Calculations on Ga3As2Bi (I-4m2) with DFT-LDA (remark: without LO-TO splitting) yield a highest phonon wavenumber at q = 0 (without LO–TO splitting) of 248 cm-1. With DFT-LDA, we obtain for IrNi3Ge2Si2 (Pm) ((001) in-plane biaxial strain of +1%) a near-Fermi-level density of states (DOS, window half-width ≈ 0.2 eV) of 0.283 states/eV per atom, a ΔE vs. the undeformed cell of 2.313 meV per atom and a direction-averaged in-plane stress σip (positive for tension) of 2.740 GPa. Calculations on ordered AlP0.25Sb0.75 (Pmm2) (+2% biaxial (001) strain at constant perpendicular cell length) with DFT (r2SCAN) (remark: doubtful) yield a direction-averaged hole mass mh (harmonic mean) of 0.354 mₑ. Calculations on Ga2AlN3 (Cc) with PBEsol+D3(BJ) (remark: doubtful: it includes the strain energy of another functional's geometry) yield a ΔE relative to the Imm2 configuration of -0.456 meV per atom. With DFT-LDA, we obtain for In5AlN6 (P31m) a V/N of 14.2 Å³ per atom. With DFT (PBE), we obtain for AuCu3-type YSn3 (remark: doubtful) a near-Fermi-level density of states (DOS, window half-width ≈ 0.2 eV) of 0.509 states/eV per atom. Calculations on SnCO4 (Cc) ((001) in-plane biaxial strain of -2%) with DFT (PBEsol) yield a V/N of 11.6 Å³ per atom. Calculations on Sr5Fe2CrO10 (Fmm2) with DFT (r2SCAN) yield a max. atomic spin moment ms of 3.900 Bohr magnetons. Calculations on Ca2Ni2ZnPb6 (Cmcm) with DFT (PBE) yield a max. atomic spin moment ms of 0.000 Bohr magnetons. With DFT (PBE), we obtain for TiN (using the HfN cell parameters) a near-Fermi-level density of states (DOS, window half-width ≈ 0.2 eV) of 0.566 states/eV per atom, an average Fermi velocity of 5.607 10⁵ m/s, a G_Hill of 98.83 GPa, an E_VRH of 229.3 GPa, an elastic stiffness c11 of 199.6 GPa and an elastic stiffness c12 of 68.74 GPa. Measurements on unstrained TiN (Fm-3m) find a shear modulus of 210 GPa (polycrystal, 298 K) and a Young's modulus of 350 GPa. Measurements on unstrained TiN (cubic, Fm-3m) find a C11 of 625 GPa and a C12 of 165 GPa. Calculations on monoclinic WO3 (P2_1/c) ((001) in-plane biaxial strain of +1%) with DFT (PBEsol) (remark: doubtful) yield an effective mass of electrons of 0.36 mₑ. In the lab, unstrained WO3 (P21/c) shows an electron mass of 0.9 m_e (298 K, approximate value). With DFT (PBE), we obtain for Li4H3O3Cl (P2_1/m) a mass per unit volume of 1.509 g/cc, a nearest-neighbor distance averaged over all atoms of 1.460 Å, a lattice parameter a of 5.410 Å, a b-axis lattice constant of 7.433 Å, a lattice parameter c of 6.273 Å and an angle between the a and c axes of the conventional cell of 94.52 °. With DFT (PBEsol), we obtain for α-Fe a bulk modulus B of 220 GPa. As measured, Fe (Im-3m) has a bulk modulus of 173 GPa (single crystal, from single-crystal elastic constants). With rigid-ion Morse (force field), we obtain for tetragonal perovskite BaTiO3 ((001) in-plane biaxial strain of -1.5%) (remark: doubtful) a V/N of 12.7 Å³ per atom. When unstrained BaTiO3 (P4mm) is measured, the volume is 12.86 Å³/atom (diffraction). Calculations on D88 Mo5Si3 with DFT (PBE) yield a near-Fermi-level density of states (DOS, window half-width ≈ 0.4 eV) of 0.831 states/eV per atom. With DFT (PBE), we obtain for pyrite-type CdS2 (Pa-3) (remark: without LO-TO splitting) a highest phonon wavenumber at q = 0 (without LO–TO splitting) of 477 cm-1. Calculations on ZrI4 (P-43m) ((001) in-plane biaxial strain of -1%) with DFT-LDA (remark: doubtful) yield an effective mass of electrons of 1.68 mₑ. Calculations on In3P2As (P3m1) (+1.5% biaxial (0001) strain at constant perpendicular cell length) with DFT-LDA yield a lowest optical-branch frequency at the BZ center (negative for an imaginary mode) of 43.43 cm-1. Calculations on ZnLu2O4 (I4/mmm) (using the ZnLa2O4 cell parameters) with DFT (PBEsol) yield a nearest-neighbor distance averaged over all atoms of 2.065 Å and an average distance from the Lu site to the atoms in its nearest-neighbour shell of 2.155 Å. Calculations on rock-salt HfC (under 20 GPa) with DFT (PBEsol) (remark: without LO-TO splitting) yield a highest phonon wavenumber at q = 0 (without LO–TO splitting) of 517 cm-1. With DFT (PBE), we obtain for Tm4Ho8Ni5Sb (Immm) a V/N of 23.9 Å³ per atom. With DFT (PBEsol), we obtain for ZrSiC2 (P3m1) a V/N of 13.2 Å³ per atom. With DFT-LDA, we obtain for La2NiGeO6 (P4/mmm) (remark: doubtful) a max. atomic spin moment ms of 0.460 Bohr magnetons. With DFT (PBE), we obtain for ordered Zr0.5Hf0.5O2 (P-4m2) (+2% biaxial (001) strain at constant perpendicular cell length) a lowest optical-branch frequency at the BZ center (negative for an imaginary mode) of -56.22 cm-1.